DFT results

formula; symmetry; system; functional; result; expt.
TaNbP₂; Pmm2; -; MS2; near-Fermi-level density of states (DOS, window half-width ≈ 0.2 eV) 0.165 states/eV per atom; -
Ga₂PAs; Pm; ordering with Pm symmetry, 56% of pairs unlike; HSE06@PBE; computed band-gap energy 1.95 eV; GaP0.5As0.5 (alloy, F-43m): band gap = 2.05 eV
Hf2ZrO6; P-3m1; -; PBE0@PBE; computed band-gap energy 6.20 eV; -
MoAsI; Pnma; (001)-plane biaxial strain: +1%; PBE+D3(BJ); computed band-gap energy 0.00 eV; -
NbWSi4; F222; -; PET-MAD-S 1.6 (machine-learned potential); E_form -0.37 eV/atom; -
Cd₃Hg₃Zn₂Se₈; Cmm2; -; DFT (r2SCAN); "Voigt–Reuss–Hill shear modulus 17.31 GPa; Young's modulus (Voigt–Reuss–Hill average) 46.92 GPa; ν (Hill average) 0.355; isotropic aggregate VP 3.462 km/s; aggregate shear-wave velocity VS 1.639 km/s"; -
Co; Fm-3m; -; DFT (PBEsol); "near-Fermi-level density of states (DOS, window half-width ≈ 0.2 eV) 1.122 states/eV per atom; mean Fermi velocity ⟨vF⟩ 3.862 10⁵ m/s; spin polarization near the Fermi level -73.22 %; highest spin moment of any atom 1.706 μB"; Co (cubic close-packed (fcc), nanocrystalline, Fm-3m): ordered moment = 1.8 μB (film, 21.6 nm, for Co, 300 K, SQUID magnetometry)
Ga4TeSe2S; P3m1; -2.4% biaxial strain in the (0001) plane; PBE+D3(BJ); "cell parameter a 3.721 Å; lattice parameter c 16.13 Å; mass per unit volume 5.120 g/cc; average nearest-neighbor distance 2.449 Å; shortest bond length from S to its first coordination sphere 2.383 Å; longest S–X distance (X = first-shell neighbor) 2.383 Å"; -
Co4GeSi3; R3; -2.4% biaxial strain in the (10-10) plane; GFN1-xTB (tight binding); atomic volume 11.3 Å3/atom; -
B2 TiZn; Pm-3m; -; DFT (r2SCAN); bulk modulus B 126 GPa; -
BaPbZr₂O₆; P4/mmm; -; PW91; computed band-gap energy 3.46 eV; -
rock salt cupric oxide; -; at 4 GPa; DFT (PBEsol); atomic volume 8.9 Å3/atom; CuO (C2/c) at ambient pressure: volume = 9.85 Å³/atom (diffraction)